First-principles data

Formula, Symmetry, Case, Functional, Remark, Cell volume per atom [A^3/atom], experiment
O2Si, No. 70, -, non-SCC DFTB (tight binding), -, 13.1, O2Si (P3221): volume = 12.55 Å³/atom (diffraction)
HfO5W, No. 6, +1.2% uniaxial strain along [001], r²SCAN, -, 13.7, -
CN4Ti5, No. 166, -, PET-OMAD-S (machine-learned potential), -, 9.4, -
CGeSi4, No. 44, -1% uniaxial strain along [001], GFN1-xTB (tight binding), -, 18.5, -
F10Fe2MgZn, No. 5, -, PBEsol, not the ground state, 12.4, -
Cl6Cs2GaLi, No. 225, at 4 GPa, PBE, -, 23.8, -
4H-SZn, -, -, AM05, -, 19.2, "volume = 19.81 Å³/atom (4-layer polytype, diffraction)"
cubic PdS2, -, -, PET-OMat-S (machine-learned potential), -, 17.6, PdS2 (Pbca): volume = 18.99 Å³/atom (diffraction)
Heusler InMnNi2, -, -, PW91, -, 13.9, volume = 13.96 Å³/atom (diffraction)
Hg6S2Se3Te, P3m1, -1% biaxial strain in the (0001) plane, LDA, -, 27.3, -
BrNNi2, No. 156, at 10 GPa, PET-MAD-S 1.6 (machine-learned potential), -, 13.0, -
Mg2STe, R3m, -, r²SCAN, -, 27.8, -
CoRu2W, No. 123, -, MACE-MPA-0 (machine-learned potential), -, 13.5, -
L12 Au3Li, -, -, LDA, -, 15.4, volume = 15.68 Å³/atom (diffraction)
PdSb2, No. 15, -1.2% biaxial strain in the (001) plane, r²SCAN, -, 25.7, unstrained PdSb2 (Pa-3): volume = 22.45 Å³/atom (diffraction)
Ga-I, -, -4.5% biaxial strain in the (001) plane, BLYP, -, 21.8, unstrained Ga (Cmce): volume = 19.47 Å³/atom (diffraction)
β-Ge2Hg3K2S8, -, -, PET-OMat-S (machine-learned potential), -, 28.0, "volume = 25.76 Å³/atom (293 K, diffraction)"
HfTiNb2N4, P2/m, +1.5% biaxial strain in the (001) plane, LAK, -, 11.1, -
AlAs2GaIn2Sb2, No. 42, -, MACE-MPA-0 (machine-learned potential), -, 29.6, -
c-Si, -, -, rSCAN, -, 20.1, "volume = 20.02 Å³/atom (298 K, diffraction)"
fluorite TiO2, Fm-3m, -, Buckingham (force field), -, 9.3, TiO2 (P42/mnm): volume = 10.41 Å³/atom (diffraction)
γ-N4Si3, -, -1% biaxial strain in the (001) plane, PBE, -, 8.3, "unstrained N4Si3 (P63/m): volume = 10.39 Å³/atom (150 K, diffraction)"
NbO4V, No. 65, +1.2% biaxial strain in the (001) plane, PBEsol, -, 10.9, -
CuInSb2Zn, No. 47, -, PBE, -, 23.7, -
AlGa2In3N6, No. 156, -1.5% uniaxial strain along [11-20], PBEsol, -, 13.1, -
AsO4Ta, No. 31, -, PBEsol, -, 12.7, -
C2GePb3, No. 156, -, PET-OMAD-S (machine-learned potential), -, 22.0, -
AsIn4PSb2, No. 82, -, PBE+D3(BJ), -, 31.3, -
CMgSeZr, No. 156, -, PBEsol, -, 21.5, -
Rb2KAsF6, Fm-3m, -, PET-OMat-S (machine-learned potential), -, 19.8, -
ordered In0.75Ga0.25, No. 225, -, PBEsol, -, 23.9, -
WMoGeSi3, Pm, -1% biaxial strain in the (001) plane, PBEsol, -, 13.5, -